{"compound": "Hg7S2Se2Te3", "space_group": "C2/m", "method": "DFT (r2SCAN)", "density [g/cm³]": 9.516, "mean distance to the closest neighbouring atom [Å]": 2.809, "a-axis lattice constant [Å]": 18.30, "b [Å]": 4.047, "lattice constant c [Å]": 10.24, "angle between the a and c axes of the conventional cell [deg]": 112.5}
{"compound": "MgZn7SSe7", "space_group": "P3m1", "method": "DFT (r2SCAN)", "lowest Γ-point phonon frequency excluding acoustic modes (imaginary reported as negative) [cm-1]": 24.33}
{"compound": "Al2InGa2As5", "space_group": "Cm", "system": "-1.2% biaxial strain in the (010) plane", "method": "DD-PBE0", "computed band gap [eV]": 1.4}
{"compound": "zinc gallium oxide spinel", "system": "external pressure of 6 GPa", "method": "DFT (r2SCAN)", "average κL at 300 K [W/(m·K)]": 32.36, "κl,avg (300 K, no isotope scattering) [W/(m·K)]": 33.00, "experiment": "ZnGa2O4 (Fd-3m) at ambient pressure: thermal conductivity = 22.9 W/(m K) (single crystal, 295 K, 2-omega method)"}
{"compound": "Cd2PCl2", "space_group": "C2/m", "method": "DFT (PBEsol)", "V/N [Å³ per atom]": 24, "experiment": "Cd2PCl2 (P21/c): volume = 23.90 Å³/atom (diffraction)"}
{"compound": "Sc2NbZn", "space_group": "P4/mmm", "method": "MS1", "computed band gap [eV]": 0.0}
{"compound": "HfZrMg10", "space_group": "C2/m", "method": "r2SCAN+rVV10", "E_form [eV per atom]": 0.1}
{"compound": "HfSnS4", "space_group": "P3m1", "system": "+3% uniaxial strain along [1-100]", "method": "r2SCAN+D3(BJ)", "remark": "without LO-TO splitting", "maximum zone-center phonon frequency (no LO-TO splitting) [cm-1]": 352}